Calculated properties

At the DFT-PBEsol level, Cd2Cl3Br [P-6m2] (remark: doubtful) shows a harmonic average of the effective mass of holes over crystal directions of 2.881 m_e.

According to r2SCAN+rVV10, GaSb has a shear modulus (VRH average) of 31.42 GPa, an aggregate Young's modulus Y (VRH) of 78.96 GPa, an elastic stiffness coefficient c11 of 84.65 GPa, an elastic stiffness coefficient c12 of 38.78 GPa and an elastic stiffness coefficient c44 of 38.80 GPa. As measured, it has a shear modulus of 34.2 GPa (isotropic average of measured elastic constants), a Young's modulus of 76 GPa (cubic, 298 K), a C11 of 89.7 GPa (single crystal, 298 K, adiabatic), a C12 of 40.33 GPa (298 K, ultrasonic wave velocities) and a C44 of 43.24 GPa (single crystal, 293 K, ultrasonic).

According to DFT-r2SCAN, ScAlP2 [P3m1] (remark: doubtful: it includes the strain energy of another functional's geometry) has a formation energy of -0.90 eV/atom.

According to DFT-PBEsol, GaAl2P2Sb [P3m1] has a mean atomic volume of 23.1 Å^3/atom.

At the PET-OMAD-S (machine-learned potential) level, Cs4Si3S3 [Fmm2] shows a lowest zone-center optical phonon frequency (negative if imaginary) of -110.1 1/cm.

At the DFT-PBEsol level, hexagonal antiperovskite NaBa3N (strained +4.5% in shear between [0001] and [1-100]) shows a calculated band gap Eg of 0.00 eV. When unstrained NaBa3N (P63/mmc) is measured, the band gap is 0 eV (metallic, no gap).

According to DFT-r2SCAN, Pd4Co2Si3 [Amm2] (FM) has a density of states N(E) averaged over approximately EF ± 0.2 eV of 0.406 states/eV per atom, a near-EF spin polarization of -41.69 % and a highest spin moment of any atom of 1.028 μ_B.

At the PW91 level, Sc4Ti3O12 [R-3] shows a harmonic average of the effective mass of holes over crystal directions of 1.010 m_e.

According to DFT-PBEsol, ScIn3N4 [P3m1] ((0001) biaxial strain, ε = -1.6%) has an elastic strain energy of 6.242 meV per atom and an avg. in-plane stress (+ = tension) of -4.002 GPa.

According to rSCAN, Pd2Ni6Ge7Si [Pm] ((001) biaxial strain, ε = -1%) has a density of states N(E) averaged over approximately EF ± 0.4 eV of 0.301 states/eV per atom.

According to PET-OMat-S+D3(BJ) (machine-learned potential), Li2GeO3 [Cmc21] (+1% biaxial strain in the (010) plane) has an elastic strain energy of 0.969 meV per atom and an avg. in-plane stress (+ = tension) of 1.467 GPa.

According to DFT-PBE, MnFe4Ni11 [Cm] has a density of states N(E) averaged over approximately EF ± 0.4 eV of 1.003 states/eV per atom, a near-EF spin polarization of -46.41 % and a highest spin moment of any atom of 3.050 μ_B.